Computed values

| crystal | symmetry | case | experiment | method | theoretical bandgap [eV] |
|---|---|---|---|---|---|
| BaSbO3 | P-1, #2 | - | BaSbO3 (breathing-distorted cubic perovskite, Fm-3m): smallest direct gap 2.54 eV (powder, 300 K, diffuse reflectance spectroscopy) | r²SCAN | 1.0 |
| K2PdC2 | P-3m1, #164 | - | optical gap 2.55 eV (at the absorption edge's inflection point, at an unstated temperature, by diffuse reflectance, on a powder) | HSE | 2.3 |
| beta-erbium dihydride | - | biaxial ε∥ = -1%, (110) plane | - | PBEsol+SOC | 0.0 |
| In5P3AsSb | Cm, #8 | (001) plane strained biaxially by +2.25%, remaining dimensions unchanged | - | GW (G0W0@HSE06) | 0.5 |
| TlInS | Cmcm, #63 | - | - | HISS | 0.0 |
| Pd2Ag3 | C2/m | - | - | SOGGA | 0.0 |
| Mg2CdO3 | I4/mmm | - | - | PBEsol0 | 3.5 |
| ZrTiZn2Cu2In2 | P-4m2, #115 | - | - | HSE03+SOC | 0.0 |
| Sc4Ga5Si3 | Cm | - | - | LDA | 0.0 |
| MgIn2TiO6 | R3, #146 | - | - | DD-PBE0 | 4.9 |
| tin diiodide | P3m1, #156 | - | SnI2 (C2/m): band gap 2.4 eV | HSE | 2.3 |
| Cr2MoVN4 | P3m1, #156 | (0001) plane strained biaxially by +2.4%, remaining dimensions unchanged | - | LDA | 0.0 |
| Y4S2TeSeH4 | C2/m, #12 | - | - | HSE | 2.7 |
| ordered Ni4Sn0.5Ge0.5 | C2/m, #12 | at the lattice parameters of Pd8SnGe | - | GGA-PBEsol | 0.0 |
| ordered NiGa0.5Al0.5 | P63/mmc, #194 | - | - | WC | 0.0 |
| Sc2ZnAl3 | R-3m, #166 | (0001) plane strained biaxially by +1.5%, remaining dimensions unchanged | - | AM05 | 0.0 |
| TaAu | P4/mmm, #123 | - | - | r²SCAN+rVV10 | 0.0 |
| Ta5Si | P2/m, #10 | - | - | rev-vdW-DF2 | 0.0 |
| MoTiSiGe3 | C2, #5 | - | - | r²SCAN | 0.0 |
| AgCu | Pm-3m, #221 | - | - | HSE12s | 0.0 |
| TiVGe2Si2 | C2, #5 | - | - | HSEsol | 0.0 |
| Ba2GaO4 | I4/mmm | - | - | r²SCAN | 0.0 |
| wurtzite magnesium telluride | P63mc, #186 | +4.5% shear, axes [11-20] and [1-100] | unstrained MgTe (β, wurtzite, P63mc): band gap 3.49 eV (direct) | AM05 | 2.4 |
| zincblende gallium(III) arsenide | - | (110) plane strained biaxially by +2%, remaining dimensions unchanged | unstrained GaAs (F-43m): band gap 1.4 eV (300 K) | ωB97X | 5.0 |
| bismuth oxyselenide | I4/mmm, #139 | +2.4% shear, axes [100] and [001] | - | DD-PBE0 | 0.8 |
| TaNbCSn | P-3m1, #164 | at the lattice parameters of VNbCSn | - | HSE | 0.0 |
| anti-rutile dititanium nitride | - | -1.5% [110] uniaxial strain | - | HSE | 0.0 |
| Nb3Pd | Pm-3n, #223 | - | - | rev-vdW-DF2 | 0.0 |
| Ga3AlSeTeS4 | Cm | - | - | GGA-PBEsol | 0.0 |
| In2AlGa3P4Sb2 | Cm, #8 | - | - | HSE | 0.0 |
| SBN50 | P2/m, #10 | - | Sr0.5Ba0.5Nb2O6 (tetragonal tungsten bronze, P4bm): band gap 3.26 eV (ceramic, spectroscopic ellipsometry) | PBE0-1/3 | 5.7 |
| SrCuBiSe3 | P21/m, #11 | - | - | revPBE0 | 2.2 |